{"formula": "SnSb₂Te₄", "sg": "No. 166", "case": "under uniaxial strain of -1.5% in the [11̄00] direction", "xc": "TASK", "calculated smallest direct gap [eV]": 0.561}
{"formula": "Zn2STe", "sg": "P-4m2", "case": "-1.6% uniaxial strain along [001]", "xc": "DD-PBE0", "calculated smallest direct gap [eV]": 1.809}
{"formula": "PbZnSeTe", "sg": "No. 160", "case": "using the HgZnSeTe cell parameters", "xc": "r2SCAN meta-GGA", "calculated smallest direct gap [eV]": 1.154}
{"formula": "Ba₃SrHf₄O₁₂", "sg": "No. 38", "case": "+3.6% (001) biaxial strain", "xc": "HSE06 hybrid DFT", "calculated smallest direct gap [eV]": 4.933}
{"formula": "KH₂N", "sg": "No. 11", "xc": "DFT (PBEsol)", "calculated smallest direct gap [eV]": 2.217}
{"formula": "PbHg₅Se₂Te₄", "sg": "No. 8", "case": "P = 2 GPa", "xc": "DFT-LDA", "remark": "doubtful: the gap is so narrow that the bands may be crossed or inverted", "calculated smallest direct gap [eV]": 0.046}
{"formula": "Cs₂HfBr₅I", "sg": "No. 107", "case": "under uniaxial strain of +1% in the [110] direction", "xc": "AM05", "calculated smallest direct gap [eV]": 2.718}
{"formula": "YSc₂AlN₄", "sg": "No. 65", "case": "+1.2% (010) biaxial strain", "xc": "r2SCANh", "calculated smallest direct gap [eV]": 1.265}
{"formula": "CsBa₂TlI₆", "sg": "No. 146", "xc": "DFT (PBEsol)", "calculated smallest direct gap [eV]": 3.941}
{"formula": "4H-Ge", "sg": "No. 194", "xc": "HSE12s", "calculated smallest direct gap [eV]": 0.604}
{"formula": "Cd₂Mg₃S₂Te₃", "sg": "No. 160", "xc": "HSE06 hybrid DFT", "calculated smallest direct gap [eV]": 1.493}
{"formula": "wurtzite CdO", "sg": "P63mc", "case": "+3% biaxial strain in the (10-10) plane", "xc": "r2SCAN meta-GGA", "remark": "doubtful: the gap is so narrow that the bands may be crossed or inverted", "calculated smallest direct gap [eV]": 0.111, "measured": "CdO (Fm-3m): smallest direct gap 2.22 eV (polycrystal, optical, degenerate n-type, annealed at 800 C, Burstein shifted, photocurrent spectroscopy)"}
{"formula": "alpha-Mg₃Sb₂", "xc": "PBE0", "calculated smallest direct gap [eV]": 2.340}
{"formula": "Cd₄S₃Se", "sg": "No. 38", "xc": "TASK", "calculated smallest direct gap [eV]": 2.329}
{"formula": "SrCaMgS₃", "sg": "No. 15", "xc": "HSE06 hybrid DFT", "calculated smallest direct gap [eV]": 4.122}
{"formula": "Hg₂Zn₆S₅Se₃", "sg": "No. 156", "xc": "optB88-vdW", "remark": "doubtful: the gap is so narrow that the bands may be crossed or inverted", "calculated smallest direct gap [eV]": 0.142}
{"formula": "Mo₅S₆Se₄", "sg": "No. 8", "xc": "rVV10", "calculated smallest direct gap [eV]": 1.323}
{"formula": "PbO", "sg": "I4/m", "xc": "GLLB-SC", "calculated smallest direct gap [eV]": 3.309, "measured": "PbO (P4/nmm): smallest direct gap 2.84 eV (300 K, optical absorption)"}
{"formula": "CdMg₃SeTe₃", "sg": "No. 160", "case": "P = 2 GPa", "xc": "HSE06 hybrid DFT", "calculated smallest direct gap [eV]": 2.256}
{"formula": "NaZnAs", "sg": "No. 186", "xc": "QSGW", "calculated smallest direct gap [eV]": 1.324}
{"formula": "Mg4SSe2Te", "sg": "P-4m2", "case": "-1.6% uniaxial strain along [110]", "xc": "EV93", "calculated smallest direct gap [eV]": 2.853}
{"formula": "Sn₂O₃", "sg": "No. 12", "case": "-2% (001) biaxial strain", "xc": "evGW0@r2SCAN", "calculated smallest direct gap [eV]": 3.007}
{"formula": "BaBi₂O₄", "sg": "No. 12", "xc": "HISS", "calculated smallest direct gap [eV]": 3.094}
{"formula": "In₃Ga₂P₄As", "sg": "No. 44", "case": "-1% (001) biaxial strain", "xc": "r2SCAN-L", "calculated smallest direct gap [eV]": 0.791}
{"formula": "ScIn₂N₃", "sg": "No. 164", "case": "-0.75% (0001) biaxial strain", "xc": "PBEsol0", "calculated smallest direct gap [eV]": 2.891}
{"formula": "Cd₂Zn₃S₂Se₃", "sg": "No. 44", "case": "+1% (001) biaxial strain", "xc": "DFT-LDA", "calculated smallest direct gap [eV]": 0.763}
{"formula": "TeO₃", "sg": "No. 52", "xc": "HSE06 hybrid DFT", "calculated smallest direct gap [eV]": 3.288}
{"formula": "Ge₃Si", "sg": "No. 115", "case": "P = 8 GPa", "xc": "DFT (PBEsol)", "calculated smallest direct gap [eV]": 0.470}
{"formula": "MgBe₃S₂Te₂", "sg": "No. 160", "xc": "HSE06 hybrid DFT", "calculated smallest direct gap [eV]": 1.769, "hole mass (harmonic mean over directions) [m_e]": 0.393}
{"formula": "KTlGeCl₆", "sg": "No. 216", "xc": "r2SCANh", "calculated smallest direct gap [eV]": 3.180}
{"formula": "9R-ZnS", "sg": "R3m", "xc": "DD-RSH-CAM", "calculated smallest direct gap [eV]": 4.171, "measured": "ZnS (sphalerite, F-43m): band gap 3.54 eV (298 K)"}
{"formula": "Cd2SiO4", "sg": "P-3m1", "xc": "HSE06 hybrid DFT", "calculated smallest direct gap [eV]": 2.979}